crystal & symmetry & case & method & remark & result & experiment \\
\hline
AgCd$_3$Sc$_8$ & C2/m & +1.12% shear strain between [010] and [100] & r²SCAN & - & avg. NN distance r$_{NN}$ 3.051 Å; shortest bond length from Sc to its first coordination sphere 3.034 Å; first-shell Sc bond distance (max.) 3.329 Å & - \\
Al$_2$HgNi$_3$ & P4/mmm & - & r²SCAN & - & volume per atom 12.9 Å³/atom & - \\
Ca$_2$In & P-62m & on the lattice of Sr2In & PBEsol & - & elastic stiffness c33 14.60 GPa; elastic stiffness c44 14.86 GPa; ν$_H$ 0.199; polycrystalline longitudinal sound velocity 2.989 km/s; transverse elastic wave velocity in the polycrystal 1.833 km/s; Debye characteristic temperature from elastic data 178.3 K & - \\
ordered Hf$_3$Ge$_{0.5}$Si$_{0.5}$ & Pm-3 & - & MS-PBEl & - & DOS within ~0.2 eV of E$_F$ 1.116 states/eV per atom & - \\
C$_7$H$_6$N$_4$S & P-1 & at 0.5 GPa & rVV10 & without LO-TO splitting & maximum zone-center phonon frequency (no LO-TO splitting) 3059 cm^-1 & - \\
ordered W$_{0.5}$Mo$_{0.5}$S$_2$ & Amm2 & - & HSE06 & - & computed minimum vertical band gap 2.150 eV & W0.5Mo0.5S2 (alloy, P63/mmc): smallest direct gap 1.92 eV (80 K, reflectance) \\
tin rhenium sulfide SnReS$_4$ & #12 & on the lattice of SnReSe4 & HSE06 & - & magnetization M 0.50 μB/atom & - \\
AgCoF$_4$ & Cmmm & - & HSE06 & - & magnetization M 0.00 μB/atom & - \\
AlNi$_4$Ti$_2$Zn & P-3m1 & -1.2% uniaxial strain along [1-100] & r²SCAN & - & volume per atom 12.9 Å³/atom & - \\
Mg2PSb3 & Cmc21 & - & r²SCAN & - & Voigt–Reuss–Hill shear modulus 14.87 GPa; Young's modulus E in the Hill approximation 39.65 GPa; ν$_H$ 0.333; polycrystalline longitudinal sound velocity 3.883 km/s; transverse elastic wave velocity in the polycrystal 1.941 km/s & - \\
In$_2$Mg$_2$S$_3$Te$_2$ & P-3m1 & - & LDA & - & m$_h$* (harmonic average over directions) 0.241 m_0 & - \\
ordered Mg$_{0.5}$Cd$_{0.5}$SiAs$_2$ & I-4 & - & r2SCAN+D4 & - & computed electronic band gap 1.58 eV & - \\
vanadyl phosphate & P4/nmm & started as P4/n & DSH & - & computed minimum vertical band gap 4.619 eV & - \\
PRhZr & Pnma & - & r2SCAN+SOC & doubtful: it includes the strain energy of another functional's geometry & E$_f$ -1.40 eV atom⁻¹ & - \\
Cd3ZnS3Se & Amm2 & - & r²SCAN & - & absorption edge at α = 10 μm⁻¹ 3.169 eV; reflectance R at λ = 589 nm 19.21 %; n(589 nm) 2.546; absorption index k at 589 nm 0.175; n(193 nm) 2.214; absorption index k at 193 nm 1.885 & - \\
ordered CdSn$_{0.5}$Si$_{0.5}$As$_2$ & Ama2 & - & vdW-DF3-opt2 & doubtful: it includes the strain energy of another functional's geometry & energy difference ΔE with respect to the I-4 ordered configuration 32.43 meV/atom & - \\
Ba$_2$BiCa$_2$PS & I4mm & - & SOGGA & doubtful: the gap is so narrow that the bands may be inverted & electron effective mass m* 0.13 m_0 & - \\
AgCa$_2$CuNiO$_2$S$_2$ & I-4m2 & - & PBEsol & - & D$_{calc}$ 5.199 g cm⁻³; avg. NN distance r$_{NN}$ 2.300 Å; a 3.788 Å; length of lattice vector c 18.09 Å; average nearest-neighbor distance at the 4-coordinate Ni site 1.894 Å & - \\
BaGa$_6$Pd & P4/mmm & - & r²SCAN & doubtful & DOS within ~0.2 eV of E$_F$ 0.327 states/eV per atom & - \\
MoNb$_3$Ru$_2$ & P4/mmm & - & BEEF-vdW & - & Voigt–Reuss–Hill shear modulus 74.66 GPa; Young's modulus E in the Hill approximation 201.5 GPa; elastic stiffness c11 311.9 GPa; elastic stiffness c12 193.9 GPa; elastic stiffness c13 161.0 GPa; elastic stiffness c33 350.0 GPa & - \\
FePt$_5$ & Cmmm & spins alternating (110) planes & r²SCAN & doubtful: it includes the strain energy of another functional's geometry & relative energy vs. the run started from ferromagnetic order 49.36 meV per Fe atom & - \\
WCo & Pmma & - & PBEsol & - & D$_{calc}$ 15.88 g cm⁻³; avg. NN distance r$_{NN}$ 2.570 Å; a 4.244 Å; unit-cell parameter b 2.637 Å; length of lattice vector c 4.537 Å; average nearest-neighbor distance at the 12-coordinate Co site 2.613 Å & - \\
Ga5N3As2 & R3m & on the lattice of Ga5N3P2 & r²SCAN & - & avg. NN distance r$_{NN}$ 2.042 Å; average nearest-neighbor distance at the 4-coordinate As site 2.297 Å & - \\
Mo$_4$NbW$_2$ & C2/m & - & v2-sregTM & - & computed electronic band gap 0.00 eV & - \\
Fe$_3$MnNi$_8$ & Fmmm & - & PBEsol & - & polycrystalline longitudinal sound velocity 6.130 km/s; transverse elastic wave velocity in the polycrystal 3.334 km/s; Debye characteristic temperature from elastic data 501.7 K & - \\
hafnium monosilicide & Cmmm & - & optB88-vdW & - & DOS within ~0.2 eV of E$_F$ 0.437 states/eV per atom; average Fermi velocity 5.377 10⁵ m/s & - \\
HfNb$_6$P$_4$ & P-6m2 & - & MACE-MPA-0 (machine-learned potential) & without LO-TO splitting & maximum zone-center phonon frequency (no LO-TO splitting) 398 cm^-1 & - \\
PbTa$_3$ & I-42m & -4.5% biaxial strain in the (110) plane, other dimensions held & r²SCAN & - & DOS within ~0.4 eV of E$_F$ 0.598 states/eV per atom; strain energy E$_s$ 98.62 meV/atom; half-trace of the in-plane stress tensor (compression negative) -18.58 GPa & - \\
KO2Cl & Cmcm & - & LDA & - & E$_f$ -1.18 eV atom⁻¹ & - \\
chalcopyrite cadmium silicon arsenide & - & -2% uniaxial strain along [001] & HSE06 & - & electron effective mass m* 0.09 m_0 & - \\
AlO$_6$Sc$_2$Y & R-3 & - & MS2 & doubtful & m$_h$* (harmonic average over directions) 1.424 m_0 & - \\
Bi2GeN2O2 & P-3m1 & - & mTASK & - & m$_h$* (harmonic average over directions) 1.078 m_0; optical transition energy (median) 5.797 eV & - \\